Computed values

Ta3Co7MoAl (P3m1) | DFT (r2SCAN) (remark: doubtful) | V/N: 12.9 A^3/atom
RuCoCuAl (P4mm), +4.5% [001]/[110] shear strain | DFT (LDA) | density of electronic states g(E) within roughly 0.2 eV on either side of the Fermi level: 1.245 states/eV per atom | average band velocity magnitude at EF: 2.482 10⁵ m/s | spin polarisation of the electronic states near the Fermi level: -35.74 % | largest single-site spin moment (m_max): 1.003 μ_B
TaNbSbO7F (Amm2) | hybrid DFT (HSE06) | theoretical minimum direct band gap: 3.720 eV
α-lead dioxide, -1.6% axial strain in the [100] direction | MACE-MPA-0 (machine-learned potential) | V/N: 14.4 A^3/atom; vs measured: unstrained PbO2 (Pbcn): volume = 13.49 Å³/atom (diffraction)
Mn5Pt (Cmmm) | DFT (PBEsol) | speed of sound (longitudinal, polycrystalline): 5.793 km s⁻¹ | transverse acoustic velocity vT in polycrystalline form: 3.570 km s⁻¹ | Debye temperature from elastic wave velocities: 516.8 K
ZnCdGe2As4 (P1) | DFT (r2SCAN) | mass density: 5.414 g/cc | ⟨dNN⟩: 2.464 Å | cell length a: 6.980 Å | unit-cell parameter b: 6.985 Å | c lattice constant: 13.01 Å | average Zn-site bond length (4 nearest neighbors): 2.474 Å
In2TeSe, sheet | evGW0@r2SCAN | theoretical electronic band gap: 2.71 eV
VNiBi (P63/mmc) | optB88-vdW (remark: not the ground state) | net magnetic moment μ: 0.42 μB/atom